First-principles data

Formula & Symmetry & System & Method & Remark & Result & lab value \\
\hline
WMoN2 & P3m1 & +0.5% uniaxial strain along [11-20] & DFT (PBE) & - & calculated electronic band gap 0.00 eV & - \\
Bi2Sc4SeTe8 & Cm & - & PBE+D3(BJ) & doubtful & average electron effective mass 0.43 m_0 & - \\
WMoO6 & - & sheet, +3% biaxial strain in its plane & LAK & doubtful & VBM depth below vacuum 8.04 eV & - \\
CrCl3 & - & two-dimensional (2D) nanosheet, same cell size and shape as CrBr3 & DFT-LDA & - & maximum site-projected spin moment 3.129 μB & - \\
YMg & Pm-3m, No. 221 & same cell size and shape as YZn & DFT (PBEsol) & without LO-TO splitting & highest optical phonon frequency at Γ 289 cm-1 & - \\
Cd6S3SeTe2 & Pmm2 & - & DFT (PBEsol) & - & average electron effective mass 0.06 m_0 & - \\
Hf2ZrGeO8 & Pmm2, No. 25 & - & HSEsol & - & calculated electronic band gap 2.15 eV & - \\
HgGaSeTe & P-6m2 & - & DFT-LDA & doubtful & electronic DOS in a window of about ±0.2 eV centered on the Fermi energy 0.038 states/eV per atom & - \\
Na2NiO2 & I4/mmm, No. 139 & - & DFT (PBE) & - & average electron effective mass 2.57 m_0 & - \\
Pb3Sn2S2Se3 & R3m, No. 160 & (001) plane strained biaxially by +3%, remaining dimensions unchanged & PBE0 & doubtful: the step to a band edge, which was taken from another method's bands, may not hold here & calculated electronic band gap 0.91 eV & - \\
HfSnO4 & I41/a, No. 88 & - & LAK & doubtful: it includes the strain energy of another functional's geometry & E_f -2.90 eV per atom & - \\
TiIrO4 & Cmmm, No. 65 & - & PW91 & - & incompressibility 245 GPa & - \\
ordered Al0.5In0.5N & Cm, No. 8 & +1.5% (001) biaxial strain & DFT-LDA & - & average electron effective mass 0.16 m_0 & - \\
rhombohedral BaTiO3 & - & +3% (0001) biaxial strain & WC & - & average electron effective mass 2.20 m_0 & unstrained BaTiO3 (phase not stated): electron mass 10 m_e (smallest effective mass, slightly oxygen-deficient) \\
orthorhombic BaH2 & - & - & DFT (PBEsol) & - & lowest optical-branch frequency at the BZ center (negative for an imaginary mode) 59.90 cm-1; ⟨ε∞⟩ 4.586 & - \\
Li2CO3 & C2/m & - & HSE06@PBE & - & calculated electronic band gap 6.58 eV & Li2CO3 (C2/c): optical gap 7.5 eV (roughly, between 7.1 and 7.6 eV by the onset's assumed shape, at 295 K, by reflection electron energy loss spectroscopy) \\
CuAu-ordered In0.5Ga0.5P & P-4m2, No. 115 & - & DFT (PBEsol) & without LO-TO splitting & highest optical phonon frequency at Γ 337 cm-1 & In0.5Ga0.5P (alloy, F-43m): highest zone-centre phonon 372 cm⁻¹ (infrared transmission) \\
Ti6CN5 & P2/m, No. 10 & - & DFT (PBEsol) & - & minimum first-shell distance around Ti 2.098 Å; longest center-to-vertex distance in the Ti coordination polyhedron 2.126 Å & - \\
L10 MnPd & P4/mmm & +1.8% shear strain between [100] and [001] & DFT (PBE) & - & maximum site-projected spin moment 3.799 μB; E_strain 1.346 meV per atom; τ 1.627 GPa & unstrained MnPd (CuAuI type, P4/mmm): ordered moment 4.4 μB (for Mn, 298 K, neutron diffraction) \\
CsPbCl3 & R3m, No. 160 & -1% (0001) biaxial strain & SevenNet-l3i5 (machine-learned potential) & doubtful & lowest optical-branch frequency at the BZ center (negative for an imaginary mode) 15.92 cm-1 & - \\
CaHfPd4P4 & C2/m, No. 12 & +2% [010] uniaxial strain & DFT (PBE) & - & longest center-to-vertex distance in the Pd coordination polyhedron 3.046 Å; average strain perpendicular to the loading direction -0.891 % & - \\
InSbSeTe2 & R3m, No. 160 & +1.5% [1-100] uniaxial strain & PBE+D3(BJ) & - & cell parameter a 4.229 Å; c-axis lattice parameter 28.38 Å; volumetric mass density 6.527 g cm⁻³; avg. NN distance rNN 2.899 Å; minimum first-shell distance around In 2.755 Å; longest center-to-vertex distance in the In coordination polyhedron 3.105 Å & - \\
Lu2Ga2P2SbAs & Pmm2, No. 25 & - & SevenNet-0 (machine-learned potential) & - & mean atomic volume 27.8 Å^3/atom & - \\
ZrSiC2 & Cm, No. 8 & - & DFT-LDA & - & harmonic average of the effective mass of holes over crystal directions 1.653 m_0 & - \\
Co2HfSi2 & I4/mmm & +2.4% biaxial strain in the (001) plane & DFT (PBEsol) & - & cell parameter a 3.778 Å; c-axis lattice parameter 9.328 Å; volumetric mass density 8.795 g cm⁻³; avg. NN distance rNN 2.363 Å; minimum first-shell distance around Hf 2.909 Å; longest center-to-vertex distance in the Hf coordination polyhedron 3.001 Å & - \\
Mo6AlPt & Pm-3 & - & PET-OMAD-S (machine-learned potential) & - & E_f -0.22 eV per atom & - \\
HfNbTi2Si4 & Pmmm, No. 47 & +1% (001) biaxial strain & DFT (PBEsol) & - & longest center-to-vertex distance in the Si coordination polyhedron 2.980 Å; lattice strain perpendicular to the (001) planes -1.013 % & - \\
Ba2Ru2N3F3 & Fmm2, No. 42 & - & DFT-LDA & doubtful: it includes the strain energy of another functional's geometry & E_f -1.52 eV per atom & - \\
Hf3Ge3N8 & R-3m, No. 166 & - & PET-OMAD-S (machine-learned potential) & - & C44 101.2 GPa; VRH Poisson's ratio 0.260; isotropic aggregate VP 6.554 km s⁻¹; speed of sound (shear waves, polycrystal) 3.732 km s⁻¹; Debye temperature derived from elastic moduli 545.6 K & - \\
Na2MoO4 & Cmcm, No. 63 & - & DFT (PBE) & without LO-TO splitting & highest optical phonon frequency at Γ 891 cm-1 & Na2MoO4 (cubic spinel, Fd-3m): highest zone-centre phonon 888 cm⁻¹ (powder, 300 K, Raman spectroscopy) \\
Pb2SnTiO6 & P4/mmm, No. 123 & - & DFT (PBE) & doubtful: it includes the strain energy of another functional's geometry & E_f -1.81 eV per atom & - \\
tetragonal Sr2MgMoO6 & - & -2.4% [100] uniaxial strain & DFT (PBEsol) & - & calculated minimum direct band gap 2.317 eV & unstrained Sr2MgMoO6 (I4/m): band gap 2.7 eV (powder, diffuse reflectance) \\